Simulation summary

PBE+U gives GdRh4C (P6/mmm) a mean atomic volume of 15.2 Å^3/atom. PET-OMat-S (machine-learned potential) predicts that TaNb2P3 (Cm) (Cm order with 42% unlike pairs) has a total energy with respect to the Cm configuration with 25% unlike-atom pairs of 0.842 meV per atom. PET-OMat-S (machine-learned potential) gives SrLaNi2S6 (Fm-3m) a speed of sound (longitudinal, polycrystalline) of 4.603 km/s, a polycrystalline shear wave velocity of 1.588 km/s and a θD from the mean sound velocity of 201.4 K. GGA-PBEsol gives ordered In0.4Al0.6N (No. 166) a mean atomic volume of 10.0 Å^3/atom. GGA-PBE predicts that delta-MoN (P63mc) (-1.2% biaxial strain in the (0001) plane) has a DOS within ~0.4 eV of EF of 0.418 states/eV per atom, a strain energy of 5.989 meV per atom and an average of the two in-plane principal stresses (tension taken as positive) of -7.533 GPa. Experimentally, GaSb (F-43m) at ambient pressure has an electron mass of 0.042 m_e. GGA-PBEsol predicts that zincblende gallium antimonide (No. 216) (at 3 GPa) has a me* of 0.02 m_e. SevenNet-l3i5 (machine-learned potential) predicts that TiPtSi (No. 22) (remark: without LO-TO splitting) has a highest Γ-point phonon frequency of 311 cm⁻¹. PBE+U predicts that Sr2NiAsO6 (No. 225) has a largest local magnetic moment (spin contribution) of 1.790 μB. r²SCAN gives PtAg (No. 187) (+1.5% uniaxial strain along [0001]) a DOS within ~0.2 eV of EF of 0.376 states/eV per atom, an average electron speed at the Fermi level of 9.230 10⁵ m/s, a strain energy of 2.084 meV per atom and a uniaxial stress (tension positive) of 2.959 GPa. GGA-PBEsol gives aluminum antimonide (No. 63) (-3% uniaxial strain along [010]) a DOS within ~0.2 eV of EF of 0.333 states/eV per atom, a strain energy of 1.250 meV per atom and a uniaxial stress (tension positive) of -0.758 GPa. vdW-DF2 predicts that Fe5Pt2Ni4Ag (No. 25) has a net spin moment of 1.39 μB per atom. PBE+U predicts that Sr3CaCr4O12 (No. 6) has a net spin moment of 0.00 μB per atom. AM05 predicts that PtCoGeSi (No. 11) (remark: doubtful: it includes the strain energy of another functional's geometry) has a formation energy from the elements of -0.60 eV per atom. PET-OMat-S+D3(BJ) (machine-learned potential) predicts that ordered Cd0.25Zn0.75S (No. 156) (-1.5% biaxial strain in the (0001) plane) has a mean atomic volume of 20.4 Å^3/atom. GGA-PBEsol predicts that Pd3In2PCl (No. 160) (at 5 GPa) has a DOS within ~0.2 eV of EF of 0.352 states/eV per atom. GGA-PBE predicts that InGaAlP3 (No. 8) has a mean atomic volume of 22.6 Å^3/atom. PBE+D3(BJ) gives ordered In0.5Ga0.5Te (No. 164) a mean atomic volume of 32.6 Å^3/atom. GGA-PBEsol predicts that LiTlIn2C2 (No. 187) has a mean atomic volume of 17.6 Å^3/atom. In experiments on unstrained CdIn2Se4 (α, P-42m), the smallest direct gap is 1.64 eV (optical absorption). HSE06@PBE gives alpha-cadmium indium selenide (+6.75% shear strain between [110] and [001]) a calculated direct gap Eg,dir of 1.501 eV. GGA-PBEsol gives KScGa8 (C2/m) a mean atomic volume of 19.7 Å^3/atom. LAK gives TaNb3C2N2 (No. 25) (+0.5% biaxial strain in the (001) plane) a DOS within ~0.2 eV of EF of 0.542 states/eV per atom. SevenNet-0 (machine-learned potential) gives Co3Pd4Sn4 (No. 156) a VRH shear modulus G of 19.09 GPa, a Hill Young's modulus EH of 54.60 GPa, a C11 of 158.9 GPa, a C12 of 128.2 GPa, a C13 of 95.99 GPa and a C33 of 206.9 GPa. Experimentally, HfSe2 (P-3m1) has a band gap of 1.13 eV (n-type). PBE+D3(BJ) predicts that 1T-hafnium diselenide (No. 164) has a calculated energy gap of 0.25 eV. GGA-PBE gives trigonal tellurium (No. 152) (+1% biaxial strain in the (0001) plane, other dimensions held) an average distance from each atom to its closest neighbor of 2.885 angstrom, a shortest bond length from Te to its first coordination sphere of 2.885 angstrom and a d_max from Te to its first coordination shell of 2.885 angstrom. Experimentally, BaTiO3 (Pm-3m) has a band gap of 3.41 eV (thermal gap from high-temperature equilibrium conductivity (above 600 C), conductivity minimum vs PO2). GGA-PBE predicts that cubic barium titanate (No. 221) has a calculated energy gap of 1.83 eV. Measurements on unstrained Mg2Pb (Fm-3m) find a volume of 26.38 Å³/atom (293 K, diffraction). GGA-PBE predicts that magnesium plumbide (No. 225) (+1.5% uniaxial strain along [001]) has a mean atomic volume of 27.7 Å^3/atom. PET-OMat-S (machine-learned potential) gives Au4Al5Sn3 (No. 111) a C44 of 20.70 GPa, a νH of 0.381, a speed of sound (longitudinal, polycrystalline) of 3.595 km/s, a polycrystalline shear wave velocity of 1.574 km/s and a θD from the mean sound velocity of 191.7 K. r²SCAN predicts that Hf2NbTiO8 (No. 111) (remark: doubtful: it includes the strain energy of another functional's geometry) has a formation energy from the elements of -3.42 eV per atom. GFN1-xTB (tight binding) gives InGa2As3 (No. 44) a θD from the mean sound velocity of 244.5 K. PBE+D3(BJ) gives As2Si3O9 (No. 176) a hole eff. mass (directional harmonic avg.) of 3.106 m_e. vdW-DF-C09 gives BaMnCoAs2 (No. 119) (remark: doubtful) a mean atomic volume of 19.6 Å^3/atom. As measured, SiO2 (P42/mnm) has an optical gap of 8.75 eV (single crystal, 290 K, optical absorption threshold). RPBE+D3 predicts that rutile-type silica has a calculated direct gap Eg,dir of 4.956 eV.